PBEsol predicts that CrFe5Al2 (I4/mmm) (+1.2% uniaxial strain along [001]) has an a of 3.921 Å, a lattice constant c of 11.46 Å, a crystallographic density Dx of 7.263 g/cm^3, an avg. NN distance rNN of 2.406 Å, a shortest bond length from Al to its first coordination sphere of 2.470 Å and a longest Al–neighbour distance in the first coordination sphere of 2.869 Å.

PBEsol predicts that MgPbSSe (R3m) (-2.4% uniaxial strain along [0001]) has an a of 4.017 Å, a lattice constant c of 19.51 Å, a crystallographic density Dx of 6.259 g/cm^3, an avg. NN distance rNN of 2.755 Å, a shortest bond length from Pb to its first coordination sphere of 2.957 Å and a longest Pb–neighbour distance in the first coordination sphere of 2.990 Å.

r2SCAN gives ZrTa3C4 (C2/m, #12) an a of 10.61 Å, a b lattice parameter of 3.194 Å, a lattice constant c of 5.540 Å, a crystallographic density Dx of 12.25 g/cm^3, an avg. NN distance rNN of 2.235 Å and a lattice angle β of the conventional cell of 100.1 degrees.

HSE06 gives sphalerite-type CdSe (+2.25% uniaxial strain along [111]) an a of 6.168 Å, a crystallographic density Dx of 5.421 g/cm^3, an avg. NN distance rNN of 2.667 Å, a shortest bond length from Se to its first coordination sphere of 2.667 Å, a longest Se–neighbour distance in the first coordination sphere of 2.682 Å and an average transverse strain of -0.656 %. In the lab, unstrained CdSe (zinc blende, F-43m) shows a = 6.077 Å and a density of 5.66 g/cm³.

r2SCAN predicts that InBi (P4/mmm) has an a of 3.408 Å, a lattice constant c of 5.142 Å, a crystallographic density Dx of 9.002 g/cm^3, an avg. NN distance rNN of 3.408 Å, a shortest bond length from Bi to its first coordination sphere of 3.408 Å and a longest Bi–neighbour distance in the first coordination sphere of 3.524 Å.

r2SCAN gives MnFe3Co2Ni4 (Pmm2) an a of 2.525 Å, a b lattice parameter of 3.542 Å, a lattice constant c of 12.70 Å, a crystallographic density Dx of 8.408 g/cm^3 and an avg. NN distance rNN of 2.476 Å.

r²SCAN+D3(BJ) gives WMo3S6Se2 (Imm2) (at 1 GPa) an a of 3.195 Å, a b lattice parameter of 24.71 Å, a lattice constant c of 5.527 Å, a crystallographic density Dx of 6.256 g/cm^3, an avg. NN distance rNN of 2.417 Å and a shortest bond length from Se to its first coordination sphere of 2.514 Å.

PBEsol gives SnSiO3 (P2/c, #13) an a of 11.39 Å, a b lattice parameter of 6.954 Å, a lattice constant c of 12.97 Å, a crystallographic density Dx of 4.402 g/cm^3, an avg. NN distance rNN of 1.728 Å and a lattice angle β of the conventional cell of 120.8 degrees.

r2SCAN gives Au2AgSn4 (R-3m, #166) (at 3 GPa) an a of 4.495 Å, a lattice constant c of 27.82 Å, a crystallographic density Dx of 9.994 g/cm^3, an avg. NN distance rNN of 2.793 Å, a shortest bond length from Ag to its first coordination sphere of 2.758 Å and a longest Ag–neighbour distance in the first coordination sphere of 2.912 Å.

r2SCAN gives Ta8Nb3 (C2/m, #12) (-1% biaxial strain in the (001) plane) an a of 15.38 Å, a b lattice parameter of 4.616 Å, a lattice constant c of 5.552 Å, a crystallographic density Dx of 14.54 g/cm^3, an avg. NN distance rNN of 2.834 Å and a shortest bond length from Nb to its first coordination sphere of 2.827 Å.

r2SCAN gives Ga2GeO5 (Cmcm, #63) an a of 3.664 Å, a b lattice parameter of 9.784 Å, a lattice constant c of 9.606 Å, a crystallographic density Dx of 5.633 g/cm^3 and an avg. NN distance rNN of 1.875 Å. As measured, Ga2GeO5 (Pnnm) has a density of 4.98 g/cm³.

HSE06 gives triclinic CaGe2O5 (-2.25% biaxial strain in the (001) plane) an a of 5.333 Å, a b lattice parameter of 5.396 Å, a lattice constant c of 6.929 Å, a crystallographic density Dx of 4.971 g/cm^3, an avg. NN distance rNN of 1.825 Å and a shortest bond length from O to its first coordination sphere of 1.734 Å. As measured, CaGe2O5 (P-1) has c = 6.862 Å (powder X-ray diffraction, on the paper's own axes). As measured, unstrained CaGe2O5 (phase not stated) has a density of 4.86 g/cm³.

PBEsol predicts that TaTi2C2 (P63/mmc) has an a of 3.087 Å, a lattice constant c of 15.13 Å, a crystallographic density Dx of 7.998 g/cm^3 and an avg. NN distance rNN of 2.101 Å.

r2SCAN gives BaRhBiO6 (P-31c) an a of 5.439 Å, a lattice constant c of 11.41 Å, a crystallographic density Dx of 6.192 g/cm^3 and an avg. NN distance rNN of 2.056 Å.

r2SCAN predicts that CoPt3Ni4 (P4/mmm, #123) has an a of 2.685 Å, a lattice constant c of 13.93 Å, a crystallographic density Dx of 14.53 g/cm^3 and an avg. NN distance rNN of 2.549 Å.

HSE06 gives PbIn2SnO6 (R-3, #148) an a of 5.552 Å, a lattice constant c of 17.76 Å, a crystallographic density Dx of 6.846 g/cm^3, an avg. NN distance rNN of 2.148 Å, a shortest bond length from Pb to its first coordination sphere of 2.588 Å and a longest Pb–neighbour distance in the first coordination sphere of 2.588 Å.

HSE06 predicts that Na5H4F (R-3m, #166) (-1% biaxial strain in the (0001) plane) has an a of 3.337 Å, a lattice constant c of 41.47 Å, a crystallographic density Dx of 1.719 g/cm^3, an avg. NN distance rNN of 2.368 Å, a shortest bond length from H to its first coordination sphere of 2.377 Å and a longest H–neighbour distance in the first coordination sphere of 2.379 Å.

HSE06 predicts that anticotunnite Li2O (at 12 GPa) has an a of 4.873 Å, a b lattice parameter of 2.966 Å, a lattice constant c of 5.597 Å, a crystallographic density Dx of 2.453 g/cm^3, an avg. NN distance rNN of 1.879 Å and a shortest bond length from O to its first coordination sphere of 1.862 Å. Experiment gives Li2O (Fm-3m) at ambient pressure a density of 2013 kg/m³, or 2.013 g/cm³ (298 K).

r2SCAN gives Hf2TaNbCr8 (P-4m2, #115) an a of 4.934 Å, a lattice constant c of 6.970 Å, a crystallographic density Dx of 10.24 g/cm^3 and an avg. NN distance rNN of 2.603 Å.

r2SCAN predicts that Cd3Zn2Se2Te3 (Imm2) has an a of 4.371 Å, a b lattice parameter of 4.391 Å, a lattice constant c of 31.09 Å, a crystallographic density Dx of 5.615 g/cm^3 and an avg. NN distance rNN of 2.662 Å.

r2SCAN predicts that Hf6Co4Cu5Au (Amm2, #38) (-2.4% uniaxial strain along [001]) has an a of 6.420 Å, a b lattice parameter of 11.72 Å, a lattice constant c of 6.532 Å, a crystallographic density Dx of 12.30 g/cm^3, an avg. NN distance rNN of 2.547 Å and a shortest bond length from Hf to its first coordination sphere of 2.546 Å.

r2SCAN gives LaY5Sc2O12 (P1, #1) an a of 6.605 Å, a b lattice parameter of 6.607 Å, a lattice constant c of 6.667 Å, a crystallographic density Dx of 4.950 g/cm^3, an avg. NN distance rNN of 2.165 Å and a shortest bond length from Y to its first coordination sphere of 2.218 Å.

HSE06+D3 gives C4H10 (P21/c) (-2.4% biaxial strain in the (001) plane) (remark: doubtful: two programs disagree under rVV10) an a of 5.494 Å, a b lattice parameter of 4.994 Å and a lattice constant c of 7.858 Å. Measurements on C4H10 (P21/c) find a = 5.708, b = 5.174, c = 7.87 Å (65 K, neutron powder diffraction, on the paper's own axes).

PBE+U gives DyGdNi2 (Pm, #6) an a of 5.462 Å, a b lattice parameter of 4.178 Å, a lattice constant c of 10.72 Å and a lattice angle β of the conventional cell of 97.20 degrees.

r2SCAN gives Pd2Pb (P6_3/mmc, #194) (-1% biaxial strain in the (0001) plane) an a of 4.613 Å, a lattice constant c of 5.800 Å, a crystallographic density Dx of 13.05 g/cm^3, an avg. NN distance rNN of 2.742 Å, a shortest bond length from Pd to its first coordination sphere of 2.663 Å and a longest Pd–neighbour distance in the first coordination sphere of 3.033 Å.

r2SCAN predicts that TaP (I41md) (+1% uniaxial strain along [001]) has an a of 3.313 Å, a lattice constant c of 11.53 Å, a crystallographic density Dx of 11.12 g/cm^3, an avg. NN distance rNN of 2.533 Å, a shortest bond length from Ta to its first coordination sphere of 2.533 Å and a longest Ta–neighbour distance in the first coordination sphere of 2.534 Å. When unstrained TaP (I41md) is measured, the density is 11.1 g/cm³ (given as specific gravity). When unstrained TaP (body-centred tetragonal, non-centrosymmetric, I41md) is measured, a = 3.32, c = 11.34 Å (single crystal, 300 K, x-ray diffraction).

PBEsol gives CrSn2 (P6_222, #180) (+0.75% biaxial strain in the (0001) plane) an a of 5.275 Å, a lattice constant c of 7.396 Å, a crystallographic density Dx of 8.090 g/cm^3, an avg. NN distance rNN of 2.886 Å, a shortest bond length from Sn to its first coordination sphere of 2.886 Å and a longest Sn–neighbour distance in the first coordination sphere of 3.139 Å.

r²SCAN+rVV10 predicts that SnTiSSe3 (Pm, #6) has an a of 6.065 Å, a b lattice parameter of 3.633 Å, a lattice constant c of 6.496 Å, a crystallographic density Dx of 5.053 g/cm^3, an avg. NN distance rNN of 2.551 Å and a lattice angle β of the conventional cell of 90.98 degrees.

HSE06 predicts that AgTlMnTe2 (F222, #22) (at 0.5 GPa) has an a of 6.238 Å, a b lattice parameter of 6.234 Å, a lattice constant c of 15.04 Å, a crystallographic density Dx of 7.068 g/cm^3, an avg. NN distance rNN of 2.998 Å and a shortest bond length from Te to its first coordination sphere of 2.822 Å.

r2SCAN predicts that Sn3Pb3C4Ge2 (Pmm2, #25) (-3% uniaxial strain along [100]) has an a of 3.730 Å, a b lattice parameter of 3.949 Å, a lattice constant c of 17.06 Å, a crystallographic density Dx of 7.738 g/cm^3, an avg. NN distance rNN of 2.340 Å and a shortest bond length from Ge to its first coordination sphere of 2.557 Å.

r²SCAN+rVV10 predicts that ZrNbSe3Te (Pm, #6) (-3% biaxial strain in the (001) plane) has an a of 6.178 Å, a b lattice parameter of 3.559 Å, a lattice constant c of 12.95 Å, a crystallographic density Dx of 6.399 g/cm^3, an avg. NN distance rNN of 2.643 Å and a shortest bond length from Te to its first coordination sphere of 2.799 Å.

HSE06 gives In2Al4As3P3 (P3m1, #156) (+1.5% biaxial strain in the (0001) plane) an a of 4.098 Å, a lattice constant c of 19.68 Å, a crystallographic density Dx of 3.802 g/cm^3, an avg. NN distance rNN of 2.431 Å, a shortest bond length from As to its first coordination sphere of 2.443 Å and a longest As–neighbour distance in the first coordination sphere of 2.640 Å.